Q: What does MACE-MPA-0 (machine-learned potential) give for strontium nickel manganese germanide (SrNiMnGe₂) in I-4m2?
A: The average volume per atom is 18.7 Å³/atom.

Q: What does r2SCAN meta-GGA give for CrHg3 in I4/mmm (remark: not the ground state)?
A: The average volume per atom is 21.4 Å³/atom.

Q: What does DFT (PBEsol) give for Cu₂AgAsSe₄ in I-42m?
A: The average volume per atom is 22.2 Å³/atom.

Task: estimate the rVV10 result for C₂H₉N₄O₄P in Cc (external pressure of 3 GPa).
Answer: average volume per atom 8.1 Å³/atom
In the lab, C2H9N4O4P (Cc) at ambient pressure shows a volume of 9.31 Å³/atom (293 K, diffraction).